Q: What does OFR2 give for NaGaVO4 in I-4 (remark: doubtful: the gap is so narrow that the bands may be crossed or inverted)?
A: The theoretical E_gap is 0.14 eV.

Q: What does GGA-PBEsol give for Ca2MgTe3 in No. 164?
A: The theoretical E_gap is 1.49 eV.

Task: estimate the r²SCAN result for Sc3As2S in No. 71 (under 20 GPa).
Answer: theoretical E_gap 0.00 eV

Task: estimate the optB86b-vdW result for PtZn3 in I4/mmm.
Answer: theoretical E_gap 0.00 eV

Task: estimate the RS-DDH result for Ga3BP3Sb in Amm2.
Answer: theoretical E_gap 1.43 eV

Q: What does r²SCAN give for InGa5AlP7 in No. 160 (in the InGa5AlAs7 lattice)?
A: The theoretical E_gap is 1.08 eV.

Q: What does HSE give for zirconium mononitride (ZrN) in No. 189?
A: The theoretical E_gap is 0.00 eV.
When ZrN (Fm-3m) is measured, the band gap is 0 eV (a metal, no gap).

Q: What does HSE give for Zr2TiNbN4 in I4/mmm?
A: The theoretical E_gap is 0.00 eV.

Q: What does HSE give for Mg5ZnO6 in No. 164?
A: The theoretical E_gap is 5.37 eV.

Q: What does CAM-B3LYP give for BeAg2SnSe4 in I-4?
A: The theoretical E_gap is 4.03 eV.

Task: estimate the HSE result for Ra2YBiO6 in C2/m.
Answer: theoretical E_gap 3.65 eV

Q: What does HSE12s+SOC give for In3Al2As3Sb2 in No. 160 ((10-10) biaxial strain, ε = +1.5%)?
A: The theoretical E_gap is 0.00 eV.